BaPbRhGe2 (I4mm) | SevenNet-l3i5 (machine-learned potential) | formation energy -0.44 eV per atom
rhombohedral SrSnZr2O6 (R3), under an applied pressure of 16 GPa | PET-OMAD-S (machine-learned potential) | average volume per atom 12.5 Å^3/atom
hexagonal Ga6IrTeSe (P-62c) | MACE-MPA-0 (machine-learned potential) | formation energy -0.19 eV per atom
Nb2Se3 (P21/m) | MACE-MPA-0 (machine-learned potential) | average volume per atom 21.1 Å^3/atom [experiment: volume = 20.02 Å³/atom (diffraction)]
tetragonal FeIr6Al (P4/mmm), up-up-down magnetic order | DFT-LDA | net magnetization 0.08 μB/atom
monoclinic BiAs7S12 (Pm) | B3PW91 | theoretical band gap 2.04 eV
monoclinic SbCl5 (P21/c), under an applied pressure of 1 GPa | HSE06+D3(BJ) | theoretical smallest valence-to-conduction band gap at the same k-point 2.951 eV | direction-averaged hole mass m_h (harmonic mean) 2.096 m_e
Fe3Sn (Pm-3n) | PBEsol+DMFT | maximum long-time d-shell magnetic moment in the paramagnetic phase 1.973 Bohr magnetons | largest instantaneous d-shell magnetic moment 2.430 Bohr magnetons | quasiparticle mass enhancement 5.089